Computed values

1. S2 Se1 Zn3 (P3m1), 1.5 GPa: GW (G0W0 from PBE) computed minimum direct energy gap 2.507 eV
2. Ge1 Ni3 Pt1 Si3 (Pm): DFT (r2SCAN) (remark: doubtful: it includes the strain energy of another functional's geometry) formation enthalpy -0.46 eV/atom
3. Al8 Ti3 W1 (Amm2): SevenNet-0 (machine-learned potential) frequency of the lowest Γ-point optical mode (negative values denote imaginary frequencies) 60.29 cm⁻¹
4. Co2 Ge1 Ni2 Si1 (Pm), uniaxial strain ε = +1.5% along [001]: PET-OMat-S (machine-learned potential) cell volume per atom 11.3 Å³ per atom
5. Al2 Ge2 Sr1 (P-3m1), in the unit cell of SrAl2Si2: DFT-PBE bulk resistivity × MFP, c direction 199.0 10⁻¹⁶ Ω m²
6. GaAl2P3 (Cmc21), Cmc21 order with 44% unlike pairs: DFT-PBE energy relative to the ordered Cm structure -0.011 meV atom⁻¹
7. Bi2S3 (bismuth sulphide), 2D sheet: DFT-PBEsol average nearest-neighbour interatomic distance 2.637 angstrom, height difference Δz between the highest and lowest atoms 6.283 angstrom, lattice parameter a 3.989 angstrom, unit cell dimension b 9.002 angstrom
8. spinel GeFe2O4, spin polarization neglected: DFT-PBE (remark: doubtful: it includes the strain energy of another functional's geometry) energy relative to the ferromagnetically initialized state 746.1 meV per Fe atom
9. Al3 As3 Ga1 P1 (Cm), uniaxial strain ε = +0.8% along [010]: SCAN (remark: doubtful) average electron effective mass 0.30 m0
10. ZrSiO4 (zirconium(IV) silicate) (F-43m): DFT-PBEsol (remark: without LO-TO splitting) maximum zone-center phonon frequency (no LO-TO splitting) 1049 cm⁻¹; vs experiment: ZrSiO4 (zircon, tetragonal, I41/amd): highest zone-centre phonon 1008 cm⁻¹ (Raman spectroscopy)
11. Li2 Mn1 N2 (P-3m1), uniaxially strained by +1.5% along [1-100], zero transverse strain: PET-OMat-S (machine-learned potential) frequency of the lowest Γ-point optical mode (negative values denote imaginary frequencies) 280.2 cm⁻¹
12. ReSSe (P63mc), at 1 GPa: PBE+D3(BJ) electronic DOS in a window of about ±0.2 eV centered on the Fermi energy 0.715 states/eV per atom
13. Ba2ScNbO6 (P4/mmm), -3% biaxial strain in the (001) plane, other dimensions held: optB88-vdW (remark: doubtful) hole effective mass (harmonic mean over directions) 1.636 m0
14. Mn1 Ni1 P1 (P-62m): PBE+rVV10L electronic DOS in a window of about ±0.2 eV centered on the Fermi energy 0.641 states/eV per atom, spin polarization near the Fermi level -55.45 %, maximum spin magnetic moment on a single atom 2.420 μ_B
15. C1 Hf1 N1 W1 (P3m1), uniaxially strained by +1.5% along [0001], zero transverse strain: DFT-PBEsol electronic DOS in a window of about ±0.2 eV centered on the Fermi energy 0.391 states/eV per atom, Fermi velocity averaged over the Fermi surface 3.519 10⁵ m/s, ΔE vs. the undeformed cell 5.700 meV atom⁻¹, uniaxial tensile stress (negative in compression) 11.33 GPa
16. rhombohedral germanium(II) selenide: PW91 frequency of the lowest Γ-point optical mode (negative values denote imaginary frequencies) 96.20 cm⁻¹